1. Al4Ni3Ag (R-3m): SevenNet-0 (machine-learned potential) VRH shear modulus G 37.41 GPa, modulus of elasticity (Hill average) 102.6 GPa, single-crystal elastic constant C11 157.9 GPa, single-crystal elastic constant C12 103.0 GPa, single-crystal elastic constant C13 102.6 GPa, single-crystal elastic constant C33 308.8 GPa
2. SiO2 (C2221), (110) surface, 4.3 Å film: rev-vdW-DF2 (remark: doubtful: it includes the strain energy of another functional's geometry) surface energy 0.65 J/m²; vs experiment: SiO2 (amorphous): mean surface energy 0.27 J/m² (surface enthalpy)
3. cubic SrTiO3 (Pm-3m): PBE volume per atom 12.2 Å^3/atom; vs experiment: volume 11.91 Å³/atom (diffraction)
4. Sn3HgSeTe3 (Amm2): HSEsol calculated energy gap 0.00 eV
5. Lu (P63/mmc), (0001) surface, 5.5 Å film: PBEsol (remark: doubtful: it includes the strain energy of another functional's geometry) surface energy 1.19 J/m²
6. Mg3CdS4 (R3m), copper replacing cadmium, -1.5% biaxial strain in the (111) plane, 1/4 doping: PBEsol+D3 (remark: doubtful) total spin moment per cell 1 μ_B
7. Ti4PdPt3Sn2Si2 (Cmm2): AM05 (remark: doubtful: it includes the strain energy of another functional's geometry) alloy formation enthalpy from the P-43m parent compounds Ti4PdPt3Sn4 and Ti4PdPt3Si4 23.57 meV per atom
8. TaNbN2 (P-6m2), neutral missing tantalum atom, cell size N_atoms = 32: PBE average nearest-neighbor outward relaxation at the defect site 0.078 Å, largest host-atom relaxation distance 0.144 Å
9. ZrTiN2 (R-3m), (11-20) face, 7.8 Å slab: r2SCAN work function Φ 2.65 eV
10. Mn2CoNi (P4/mmm), (110) face, 8.1 Å slab: PBEsol surface energy 2.45 J/m²
11. MgSnN2 (P3m1), (11-20) face, 8.6 Å slab: SevenNet-0+D3(BJ) (machine-learned potential) surface energy 1.47 J/m²
12. Cs2NaAlCl6 (Fm-3m), neutral H interstitial, 30-atom cell: PBEsol largest host-atom relaxation distance 0.705 Å